First-principles data

[PET-MAD-S 1.6 (machine-learned potential)] PdSi₂ (Fm3̄m, cubic): elastic Debye temperature θD = 208.2 K
[MACE-MPA-0 (machine-learned potential)] Sr₂ZrRuO₆ (Fm3̄m, cubic): lowest Γ-point phonon frequency excluding acoustic modes (imaginary reported as negative) = -129.8 cm-1
[r2SCAN] U₂OsC₂ (I4/mmm, tetragonal), +2.4% biaxial strain in the (001) plane (remark: doubtful; without LO-TO splitting): ω_max(Γ) = 614 cm-1
[LAK] Ge9Si (I-4): calculated Eg^dir = 1.115 eV
[MS-PBEl] vacancy-ordered double perovskite cesium hexabromotellurate(IV) (Fm3̄m, cubic): mean atomic volume = 43.4 Å^3/atom [measured: volume 35.85 Å³/atom (diffraction)]
[EAM (force field)] ZrCo₇ (P6̄m2, hexagonal): G_VRH = 55.64 GPa, modulus of elasticity (Hill average) = 151.1 GPa, C11 = 246.0 GPa, C12 = 154.1 GPa, C13 = 123.4 GPa, C33 = 299.3 GPa
[MACE-MPA-0 (machine-learned potential)] NbAs2 (Pa-3): energy per atom referenced to the C2/m structure = 527.9 meV per atom
[SCAN] LiNbIrAl (P-42m) (remark: doubtful: it includes the strain energy of another functional's geometry): energy difference ΔE with respect to the F4̄3m ordered configuration = 142.6 meV per atom
[r²SCANh] XeN₂O₄F₂ (P1̄, triclinic): calculated band gap = 3.33 eV
[RS-DDH] alpha-Cs2CdI4 (P21/m): calculated Eg^dir = 4.798 eV
[AM05] Zn₇HgSe₇Te (P3m1, trigonal), -1% uniaxial strain along [0001]: calculated Eg^dir = 0.386 eV
[PBEsol] Ru4PtNi (Cm), Cm order with 50% unlike pairs: mean atomic volume = 13.2 Å^3/atom